DFT results

[DFT (PBEsol)] RuNiSi2 (P21) (remark: doubtful): Hill shear modulus = 106.1 GPa, VRH Young's modulus = 276.3 GPa, Poisson's ratio (Voigt–Reuss–Hill average) = 0.302, longitudinal wave speed c_L in a polycrystal = 7.062 km/s, transverse sound velocity v_t of the polycrystalline aggregate = 3.763 km/s, θ_D^el = 547.3 K
[PBE+D3(BJ)] HfO2 (P-3m1): Hill shear modulus = 41.35 GPa, VRH Young's modulus = 103.5 GPa, C11 = 369.6 GPa, C12 = 82.68 GPa, C13 = 8.19 GPa [measured: HfO2 (P21/c): shear modulus 109.2 GPa (powder, sonic resonance at room temperature); HfO2 (monoclinic, P21/c): Young's modulus 240 GPa (298 K)]
[MACE-MPA-0 (machine-learned potential)] LuYAl2O6 (P4/mmm, tetragonal): Hill shear modulus = 136.4 GPa, VRH Young's modulus = 332.3 GPa, C11 = 365.7 GPa, C12 = 113.0 GPa, C13 = 111.2 GPa, C33 = 368.5 GPa
[SevenNet-0 (machine-learned potential)] ordered W0.125Mo0.875N (P2/m, monoclinic): Hill shear modulus = 136.1 GPa, VRH Young's modulus = 360.0 GPa
[DFT (PBE)] wurtzite MgTe (P6_3mc, hexagonal): Hill shear modulus = 12.08 GPa, VRH Young's modulus = 32.42 GPa, C11 = 51.43 GPa, C12 = 27.98 GPa, C13 = 23.19 GPa
[PET-OMat-S (machine-learned potential)] Sr3CuFe2O6 (P4/mmm): Hill shear modulus = 59.49 GPa, VRH Young's modulus = 148.2 GPa, C11 = 200.2 GPa, C12 = 90.77 GPa, C13 = 42.15 GPa, C33 = 146.8 GPa
[PET-OMAD-S+D3(BJ) (machine-learned potential)] BiSb5Te6 (P3m1, trigonal): Hill shear modulus = 20.30 GPa, VRH Young's modulus = 53.65 GPa, C11 = 76.32 GPa, C12 = 29.53 GPa, C13 = 44.10 GPa, C33 = 62.18 GPa
[PET-OMat-S (machine-learned potential)] MgNi2O3 (P-3m1): Hill shear modulus = 100.8 GPa, VRH Young's modulus = 253.3 GPa, C11 = 309.0 GPa, C12 = 108.8 GPa, C13 = 106.2 GPa, C33 = 297.4 GPa
[MACE-MPA-0 (machine-learned potential)] HfWSi4 (Amm2, orthorhombic): Hill shear modulus = 52.75 GPa, VRH Young's modulus = 140.7 GPa
[LDA+U] KLaTi2O6 (Fm-3m, cubic): Hill shear modulus = 120.7 GPa, VRH Young's modulus = 303.3 GPa, C11 = 385.6 GPa, C12 = 118.7 GPa, C44 = 112.9 GPa
[EAM (force field)] Fe4CoPt5 (P4/mmm, tetragonal): Hill shear modulus = 59.35 GPa, VRH Young's modulus = 163.2 GPa, C11 = 324.1 GPa, C12 = 146.9 GPa, C13 = 197.1 GPa, C33 = 235.0 GPa
[MACE-MPA-0 (machine-learned potential)] MnHfSi (P6_3/mmc, hexagonal): Hill shear modulus = 70.06 GPa, VRH Young's modulus = 177.9 GPa, C11 = 258.1 GPa, C12 = 104.3 GPa, C13 = 78.32 GPa, C33 = 161.5 GPa